r²SCAN run on In4BP5 (Cm), -2% biaxial strain in the (001) plane finished: hole mass (harmonic mean over directions) = 0.176 m_e, energy relative to the unstrained cell = 7.768 meV/atom, mean in-plane stress, positive in tension = -2.754 GPa
LDA run on Mo (Im-3m) finished: elastic constant C44 = 108.3 GPa, Poisson's ratio (Hill average) = 0.312, longitudinal speed of sound in a polycrystal = 6.701 km/s, transverse speed of sound in a polycrystal = 3.505 km/s, elastic Debye temperature = 472.0 K [observed: C44 106.8 GPa (bcc, single crystal, 298 K, adiabatic), Poisson's ratio 0.32, longitudinal speed of sound 6.44 km/s (polycrystal), transverse speed of sound 3.35 km/s (polycrystal, 295 K), Debye temperature 450 K (bcc)]
PBE run on HfZnO₃ (R3c), +2% biaxial strain in the (11-20) plane finished: strain normal to the (11-20) plane = -1.434 %
HSE06 run on Al₃B₅P₈ (Pmm2) finished: computed band gap = 1.24 eV
PBE+D3(BJ) run on MoWS₄ (Pm), +2.25% biaxial strain in the (001) plane (remark: doubtful) finished: electron effective mass = 0.56 m_e
PBE run on VMnO₄ (P2₁/c), +1.6% biaxial strain in the (010) plane finished: lattice constant a = 5.446 Å, lattice constant b = 4.448 Å, lattice constant c = 5.483 Å, density = 4.692 g/cm³, mean distance to the nearest neighbour = 1.905 Å, shortest distance from O to its first shell of neighbours = 1.885 Å
PBE0@PBE run on GeSi₁₅ (Amm2), +1.5% biaxial strain in the (010) plane finished: computed band gap = 1.71 eV
r²SCAN run on RePBr (P-6m2) (remark: doubtful: it includes the strain energy of another functional's geometry) finished: formation energy = 0.35 eV/atom
SevenNet-0 (machine-learned potential) run on Pt2Cu3 (P-3m1) finished: elastic constant C11 = 152.0 GPa, elastic constant C12 = 143.4 GPa, elastic constant C13 = 82.92 GPa, elastic constant C33 = 238.2 GPa, elastic constant C44 = -8.72 GPa
rSCAN run on BiSbN₂Cl₂ (Cmmm), at 4.5 GPa finished: density of states within about 0.2 eV of the Fermi level = 0.222 states/eV per atom
r²SCAN run on HfSiO₄ (C2) finished: electron effective mass = 0.65 m_e
LDA run on GaInS₂ (P3m1) finished: volume = 22.9 Å³/atom
HSE06@PBE run on TlGaTe2 (I4/mcm) finished: computed smallest direct gap = 0.614 eV
PBEsol0 run on Pb2SnO4 (P42/mbc) finished: computed band gap = 3.80 eV
PET-OMAD-S (machine-learned potential) run on In2SbBi (R3m), +1.6% biaxial strain in the (0001) plane finished: energy relative to the unstrained cell = 4.421 meV/atom, mean in-plane stress, positive in tension = 1.218 GPa
r²SCAN run on TiSi2C2Sn (P3m1) finished: density of states within about 0.4 eV of the Fermi level = 0.410 states/eV per atom
GFN1-xTB (tight binding) run on GaIn₃N₄ (P3m1), +0.5% biaxial strain in the (0001) plane finished: volume = 16.2 Å³/atom
PET-MAD-S 1.6+D3(BJ) (machine-learned potential) run on tetradymite-type Sb2SeTe2 (R-3m), +2.4% uniaxial strain along [0001] (remark: without LO-TO splitting) finished: highest zone-center phonon = 188 cm-1 [observed: unstrained Sb2SeTe2 (rhombohedral tetradymite-type, R-3m): highest zone-centre phonon 168 cm⁻¹ (300 K, polarised micro-Raman)]
PBEsol run on PbLi₄O₄ (Cmcm) finished: electron effective mass = 0.47 m_e
LDA run on Zn₂SSe (P3m1) finished: formation energy = -0.80 eV/atom
PBE run on PtK₂C₂ (P3̄m1) finished: volume = 24.6 Å³/atom
PBEsol run on Sc₂BeP₂S (P6̄m2) finished: electron effective mass = 0.61 m_e
EAM (force field) run on Ni₃Co₃Fe₂ (P4mm), -1.5% biaxial strain in the (001) plane finished: energy relative to the unstrained cell = 2.092 meV/atom, mean in-plane stress, positive in tension = -2.271 GPa
PBE run on WSnS4 (I-4) finished: lattice constant a = 6.089 Å, lattice constant c = 10.78 Å, density = 3.578 g/cm³, mean distance to the nearest neighbour = 2.303 Å